First-principles data

formula	symmetry	system	functional	volume [Å³/atom]	experiment
FeSbO4 (iron antimonate)	#109	-	HSE	11.0	-
intermetallic Ru2TaSn	#139	-	r²SCAN	16.1	-
rubidium palladium sulfide (Rb2PdS2)	#71	-	optB86b-vdW	25.9	-
Rb2CrI4Br	#107	-	r2SCAN+U	43.3	-
tungsten cobalt nickel silicide (W2CoNiSi2)	#63	nonmagnetic calculation	r²SCAN	12.0	-
KLaS2 (potassium lanthanum sulfide)	#166	-	GGA-PBE	29.5	volume 28.79 Å³/atom (300 K, diffraction)
rubidium sodium nickel fluoride (RbNa2NiF6)	#2	-	r2SCAN+U	13.4	-
neptunium palladium germanide (NpPd2Ge2)	#129	-	GGA-PBEsol	18.0	-
Cs3TeI	Pnma	-	GGA-PBE	57.9	-
perovskite dysprosium cobaltite	-	-	r²SCAN	10.2	volume 10.35 Å³/atom (diffraction)
ScCrO2F2	#109	-	r²SCAN	11.3	-
KMnVO4	Pc	-	r2SCAN+U	18.8	KMnVO4 (P21/c): volume 14.10 Å³/atom (293 K, diffraction)
Fe2SiS4 (iron silicon sulfide)	#227	nonmagnetic calculation	r²SCAN	15.2	Fe2SiS4 (Pnma): volume 18.54 Å³/atom (diffraction)
manganese tantalum nitride (MnTaN)	#129	-	r²SCAN	11.6	-
scandium hafnium beryllium carbide (ScHfBe4C4)	#164	-	r2SCAN+rVV10	9.1	-
MnFe2Sb3O12	I41md	-	r2SCAN+U	11.0	-